First-principles data

formula & symmetry & case & functional & remark & result & experiment \\
\hline
zircon-type HfSiO$_4$ & - & +1% isotropic strain within the (001) plane & GGA-PBEsol & - & wavenumber of the lowest-lying optical phonon at the Brillouin zone centre (negative if imaginary) 146.0 cm-1; average electronic part of the relative permittivity 3.989; directionally averaged long-wavelength refractive index 1.997; linear birefringence (e-ray index minus o-ray index) 0.065 & unstrained HfSiO4 (phase not stated): electronic permittivity 3.8 \\
LaAgCdSb2 & P3m1 & - & SCAN+rVV10 & - & average volume per atom 27.8 Å³ per atom & - \\
purple gold (Al$_2$Au) & - & -1% isotropic strain within the (111) plane & HSE06 hybrid DFT & - & average volume per atom 18.0 Å³ per atom & unstrained Al2Au (Fm-3m): volume 18.00 Å³/atom (diffraction) \\
Al$_2$GaPd$_2$ & No. 164 & - & DFT-LDA & - & DOS within ~0.2 eV of E$_F$ 0.229 states/eV per atom & - \\
Ga4AlN5 & I-4 & - & mTASK & - & m$_e$* 0.21 mₑ & - \\
Heusler InPd$_2$Gd & - & (001)-plane biaxial strain: +2%, cell clamped out of plane & GGA-PBEsol & - & magnetic moment 1.79 μB/atom & - \\
ordered Al$_{0.75}$In$_{0.25}$P & No. 8 & - & GGA-PBEsol & - & Voigt–Reuss–Hill shear modulus 40.51 GPa; modulus of elasticity (Hill average) 104.2 GPa; largest normal-mode wavenumber at the simulation cell's Brillouin-zone center 432.8 cm-1; E$_{mix}$ (ref. InP and AlP, both P63mc) 13.94 meV/atom; Poisson's ratio (Hill) 0.286; Vickers hardness predicted by an empirical model 6.117 GPa & - \\
CsRb2Na3Bi2 & R-3m & - & GGA-PBEsol & - & elastic constant C$_{44}$ 6.63 GPa; Poisson's ratio (Hill) 0.274; longitudinal sound speed in the polycrystalline material 2.174 km s⁻¹; S-wave velocity of the polycrystalline material 1.212 km s⁻¹; Debye temperature from elastic constants 114.0 K & - \\
NaMoCl6 & R-3 & - & PET-OMat-S (machine-learned potential) & - & Voigt–Reuss–Hill shear modulus 5.07 GPa; modulus of elasticity (Hill average) 12.55 GPa; elastic constant C$_{11}$ 13.66 GPa; elastic constant C$_{12}$ 3.13 GPa; elastic constant C$_{13}$ 5.39 GPa; elastic constant C$_{33}$ 17.75 GPa & - \\
AuAsS$_2$ & No. 6 & at the lattice parameters of AuPS$_2$ & BEEF-vdW & without LO-TO splitting & highest optical phonon frequency at Γ 422 cm-1 & - \\
NiZrGe & No. 186 & - & GGA-PBEsol & - & wavenumber of the lowest-lying optical phonon at the Brillouin zone centre (negative if imaginary) 138.4 cm-1 & - \\
MgCd3Zn2Se6 & P3m1 & +2.4% biaxial strain in the (11-20) plane & r2SCAN meta-GGA & - & wavenumber of the lowest-lying optical phonon at the Brillouin zone centre (negative if imaginary) 23.52 cm-1 & - \\
CuNiAgHf & No. 47 & - & PET-OMat-S (machine-learned potential) & without LO-TO splitting & highest optical phonon frequency at Γ 199 cm-1 & - \\
Bi$_2$SrO$_6$ & No. 162 & +3% isotropic strain within the (10$\bar{1}$0) plane & DD-RSH-CAM+SOC & - & computed VBM–CBM gap 4.12 eV & unstrained Bi2SrO6 (P-31m): optical gap 2.0 eV (diffuse reflectance) \\
zincblende BeSe & - & - & rev-vdW-DF2 & - & average volume per atom 17.2 Å³ per atom & - \\
Lu3LiAl2 & P4/mmm & - & HSE06 hybrid DFT & - & computed VBM–CBM gap 0.00 eV & - \\
MoCs$_2$F$_5$ & No. 123 & - & HSE06 hybrid DFT & not the ground state & computed VBM–CBM gap 3.35 eV & - \\
ordered BeHgS$_{0.5}$Te$_{1.5}$ & No. 25 & - & vdW-DF2 & - & formation energy -0.17 eV/atom & - \\
ZnAu$_2$SiS$_4$ & No. 82 & - & HSE06 hybrid DFT & - & computed VBM–CBM gap 1.66 eV & - \\
InSrP & No. 156 & - & HSE06 hybrid DFT & - & computed VBM–CBM gap 0.89 eV & - \\
AgLaO$_3$ & No. 40 & at the lattice parameters of LaCuO$_3$ & revPBE0 & - & computed lowest direct bandgap 3.692 eV & - \\
wurtzite AlN & - & (11$\bar{2}$0)-plane biaxial strain: -2.25%, cell clamped out of plane & PBE0 & - & computed VBM–CBM gap 6.71 eV & unstrained AlN (wurtzite, P63mc): band gap 6.2 eV (298 K) \\
NaLaRuH6 & F-43m & - & r2SCAN meta-GGA & without LO-TO splitting & highest optical phonon frequency at Γ 1830 cm-1 & - \\
AlIn$_5$N$_3$P$_3$ & No. 156 & sheared by +3.6% between the [0001] and [1$\bar{1}$00] axes & GGA-PBEsol & - & wavenumber of the lowest-lying optical phonon at the Brillouin zone centre (negative if imaginary) 32.72 cm-1 & - \\